- SrZnO2 (strontium zinc oxide) [Pnma, No. 62]: the study of doping limits (r²SCAN, against HSE06's band edges) E_CBM − E_pin for n-type doping 0.13 eV
- YPd [Pm-3m], (211) surface: r²SCAN electron work function 3.1 eV
- ordered In0.5Ga0.5Te [Pbca, No. 61]: r²SCAN mean atomic volume 35 Å3/atom
- barium calcium copper silicide Ba2CaCu2Si2 [R-3m, No. 166], non-spin-polarized: r²SCAN+rVV10 density 4.16 g/cm³, cohesive energy of the solid 3.87 eV atom⁻¹, D(E_F) 0.582 per eV per atom
- copper magnesium aluminum telluride CuMg2AlTe4 [I-4, No. 82]: HSE06+D3 enthalpy of formation -0.7 eV atom⁻¹
- Ba3ScRuAsO4 [P4/nmm, No. 129]: r²SCAN+rVV10 shear modulus μ 46 GPa, Young's modulus of elasticity 119 GPa
- nickel protactinium oxide NiPa2O6 [P321, No. 150]: r²SCAN+U enthalpy of formation -3.3 eV atom⁻¹
- scandium vanadium carbide Sc12V8C19 [R-3m, No. 166], pH: 7: a Pourbaix diagram (r²SCAN, with tabulated energies of ions and oxides) Gibbs free energy relative to the stable Pourbaix phases at 0 V and pH 7 1.84 eV atom⁻¹, dissolved plus gaseous atom fraction on an O- and H-free basis (pH = 7, E = 0 V) 49 %, volume of O-bearing solid corrosion products normalized to the volume of material consumed (pH 7, 0 V) 1.3